Computed values

* MnCaO3 (space group Pm-3m, cubic): DFT-LDA (remark: not the ground state) magnetic moment 0.58 Bohr magnetons per atom
* B3N2Sb (space group C2/m, monoclinic): PBE+D2 calculated band-gap energy 0.00 eV
* AlGa2In3P6 (space group P3m1, trigonal), +1.2% biaxial strain in the (0001) plane: HSE06@PBE calculated band-gap energy 1.46 eV
* Al2NiRu (space group Pmmm, orthorhombic), P4/mmm order with 33% unlike pairs: TPSS calculated band-gap energy 0.00 eV
* Bi2Se2Te, sheet: HSE06 hybrid DFT EA 4.57 eV
* Al6CuNi5 (space group Cmmm, orthorhombic), +2.4% shear strain between [001] and [100]: DFT (PBEsol) mean nearest-neighbour distance 2.458 Å, minimum first-shell distance around Cu 2.478 Å, d_max from Cu to its first coordination shell 2.533 Å
* VCrSe4 (space group Imma, orthorhombic): MACE-MPA-0 (machine-learned potential) (remark: without LO-TO splitting) highest phonon wavenumber at q = 0 (without LO–TO splitting) 237 cm⁻¹
* MnS2 (space group Pa-3, cubic), spins alternating (111) planes: DFT-LDA magnetic moment 0.00 Bohr magnetons per atom
* Al3AsSb2 (space group P3m1, trigonal), -1.5% uniaxial strain along [11-20]: DFT (PBE) unit cell dimension a 4.277 Å, lattice parameter c 21.20 Å, ρ_calc 3.988 g/cm^3, mean nearest-neighbour distance 2.582 Å, minimum first-shell distance around As 2.499 Å, d_max from As to its first coordination shell 2.580 Å
* HGaO2 (space group Pnnm, orthorhombic): DFT (PBEsol) energy relative to the Pmn21 phase 4.78 meV atom⁻¹
* Sn2AuAg5 (space group Amm2, orthorhombic), on the lattice of Cu5AuSn2: PW91 density of states within about 0.2 eV of the Fermi energy 0.217 states/eV per atom
* AuPd (space group R-3m, rhombohedral), +0.8% biaxial strain in the (0001) plane: DFT (PBEsol) wavenumber of the lowest-lying optical phonon at the Brillouin zone centre (negative if imaginary) 87.71 cm⁻¹
* AlScO3 (space group R32, rhombohedral), at 4 GPa: revPBE (remark: doubtful) hole effective mass mh* harmonically averaged over directions 1.237 m₀
* beta-LiAl (space group Fd-3m), +2% biaxial strain in the (111) plane: r2SCAN meta-GGA density of states within about 0.2 eV of the Fermi energy 0.138 states/eV per atom, total energy per atom referenced to zero strain 5.031 meV atom⁻¹, average of the two in-plane principal stresses (tension taken as positive) 2.465 GPa
* V2NbTaO10 (space group Amm2, orthorhombic), +3% biaxial strain in the (001) plane, other dimensions held: PW91 calculated lowest direct bandgap 1.690 eV
* NiPtRu2 (space group P3m1, trigonal): PET-OMat-S (machine-learned potential) wavenumber of the lowest-lying optical phonon at the Brillouin zone centre (negative if imaginary) 71.77 cm⁻¹
* BaSrZr2O6 (space group P4/mmm): HSE06@PBE calculated band-gap energy 5.11 eV
* In2PdLi (space group Fm-3m, cubic): MACE-MPA-0 (machine-learned potential) mean atomic volume 18.2 Å3/atom
* rock-salt HfN (space group Fm-3m): DFT (PBE) bulk modulus B0 270 GPa [experimental value: bulk modulus 306 GPa (rock salt)]
* ZrHfO4 (space group I-42m, tetragonal): DFT-LDA mean atomic volume 10.7 Å3/atom
* LiH (space group Fm-3m, cubic): DFT-LDA mean atomic volume 7.6 Å3/atom [experimental value: volume 8.45 Å³/atom (diffraction)]
* GaIn7TeSe7 (space group P3m1, trigonal): r2SCAN+rVV10 mean atomic volume 29.6 Å3/atom
* Mo2S3Se (space group P2_1/m, monoclinic): PBE+D3(BJ) minimum first-shell distance around Se 2.520 Å, d_max from Se to its first coordination shell 2.521 Å
* YSc2GaN4 (space group C2/m): PET-MAD-S 1.6 (machine-learned potential) bulk modulus B0 186 GPa